crystal; symmetry; case; method; remark; result; lab value
In2GaAlO6; Cm; -; MACE-MPA-0 (machine-learned potential); -; "shear modulus (Hill average) 40.36 GPa; Young's modulus (Hill average) 110.8 GPa"; -
Ti2ZrNbGe2Si6; C222; +1.6% biaxial strain in the (010) plane, other dimensions held; PBEsol; doubtful; energy relative to the unstrained cell 7.686 meV/atom; -
NiFe; P-6m2; -0.8% [1-100] uniaxial strain; PBEsol; -; "lattice constant a 2.460 Å; lattice constant c 4.064 Å; density 8.877 g/cm³; mean distance to the nearest neighbour 2.460 Å; shortest distance from Fe to its first shell of neighbours 2.460 Å; longest distance from Fe to its first shell of neighbours 2.483 Å"; unstrained NiFe (tetrataenite, P4/mmm): density 8.28 g/cm³
cadmium(II) chloride; P42/mnm; -; HSE06@PBE; -; computed smallest direct gap 3.827 eV; CdCl2 (R-3m): band gap 6.4 eV (single crystal, near-normal-incidence reflectance)
In3Ga2AlP6; P3m1; -; PBEsol; -; volume 22.7 Å³ per atom; -
double perovskite Rb2AgSbCl6; -; (111) biaxial strain, ε = +1.2%; PET-MAD-S 1.6 (machine-learned potential); -; "energy relative to the unstrained cell 0.874 meV/atom; mean in-plane stress, positive in tension 0.386 GPa"; -
BiCrO3; P4mm; -; PBEsol; "not the ground state; doubtful"; "density of states within about 0.2 eV of the Fermi level 0.079 states/eV per atom; spin polarisation near the Fermi level 81.17 %"; -
Y2InGaO6; P-6m2; -; LDA; -; computed band gap 2.06 eV; -
MnMg2In; Fm-3m; -; PBE; -; volume 20.1 Å³ per atom; -
vacancy-ordered double perovskite cesium hexachlorotellurate; -; -1.5% [110] uniaxial strain; LDA; -; "energy relative to the unstrained cell 0.605 meV/atom; uniaxial stress, positive in tension -0.470 GPa"; -
Li2Mn3TaO8; C2/m; -; vdW-DF; -; volume 11.5 Å³ per atom; -
LiPd4AgAl2; R-3m; -; PBE; -; density of states within about 0.2 eV of the Fermi level 0.390 states/eV per atom; -
Ba2TiSnO6; P4/mmm; +1% [001] uniaxial strain; PBEsol; -; mean electron mass 0.39 electron masses; -
ScIn2GaO6; R3; -; PBE; -; "lattice constant a 5.399 Å; lattice constant c 14.36 Å; density 6.049 g/cm³; mean distance to the nearest neighbour 2.067 Å"; -
cubic perovskite CsCdF3; Pm-3m; +1% biaxial strain in the (111) plane; PBEsol; doubtful; hole mass (harmonic mean over directions) 1.028 m_e; -
SnSi2CGe2; P3m1; -; r2SCAN; -; volume 19.6 Å³ per atom; -